Simulation summary

With rev-vdW-DF2, we obtain for ScGe2SbTe5 (P3m1) (+2.4% uniaxial strain along [11-20]) a volume of 29 Å³ per atom.
Calculations on Y2PbZrO6 (R32) with PBEsol yield a volume of 15 Å³ per atom.
Calculations on 21R-carborundum (R3m) (+0.5% isotropic strain within the (11-20) plane) with PBE+D3 yield a volume of 11 Å³ per atom. Experimentally, unstrained SiC (P3m1) has a volume of 10.35 Å³/atom (diffraction).
With SevenNet-0 (machine-learned potential), we obtain for Ge6STe5 (P1) (+1.5% isotropic strain within the (001) plane) a volume of 29 Å³ per atom.
With PET-OMat-S (machine-learned potential), we obtain for Cu2OS (R-3m) a volume of 12 Å³ per atom.
Calculations on AuAgO8Cl2 (R3m) with PBE+D3(BJ) yield a volume of 21 Å³ per atom.
With MACE-MPA-0 (machine-learned potential), we obtain for Ni4TiSnO8 (F-43m) (remark: not the ground state) a volume of 11 Å³ per atom.
Calculations on NiHfO3 (R-3) with PBE yield a volume of 12 Å³ per atom.
Calculations on Sn3Si (P3m1) with GFN1-xTB (tight binding) yield a volume of 31 Å³ per atom.
Calculations on TaMoN2 (P-3m1) (-0.8% isotropic strain within the (10-10) plane) with BLYP yield a volume of 11 Å³ per atom.
With PBEsol, we obtain for In3Al2GaP3As3 (Cm) a volume of 24 Å³ per atom.
With PBE+D3(BJ), we obtain for chalcopyrite cadmium silicon diarsenide (+3% isotropic strain within the (001) plane) a volume of 24 Å³ per atom.
With PET-OMat-S (machine-learned potential), we obtain for Sr2CoTeO6 (I4/m) a volume of 13 Å³ per atom.
Calculations on TiTaNbCo9 (P4mm) (-0.8% isotropic strain within the (100) plane) with PBE yield a volume of 12 Å³ per atom.
Calculations on CdZnSeTe (R3m) with PBEsol yield a volume of 23 Å³ per atom.
Calculations on ScAlN2 (R-3m) with PET-MAD-S 1.6 (machine-learned potential) yield a volume of 10 Å³ per atom.